Computed values

With PBEsol, we obtain for the (100) surface of AuIn4 [C2/m] (9.1 Å film) an E_vac − E_F of 4.13 eV.
Calculations on the (001) facet of MnP-type IrSi (12.5 Å thick film) with rVV10 yield an E_vac − E_F of 4.95 eV. As measured, IrSi (Pnma) has a work function of 5.08 eV (photoemission in UHV).
Calculations on a 2D sheet of trigonal CdSiS3 [P3m1, no. 156] (2L) with PBE+D3(BJ) (remark: doubtful) yield an E_vac − E_F of 4.90 eV.
With r2SCAN, we obtain for the (101) facet of tetragonal Cd [I4/mmm, no. 139] (13.9 Å thick film) an E_vac − E_F of 4.25 eV. Experimentally, Cd (hcp (A3), P63/mmc) has a work function of 3.92 eV (thermionic).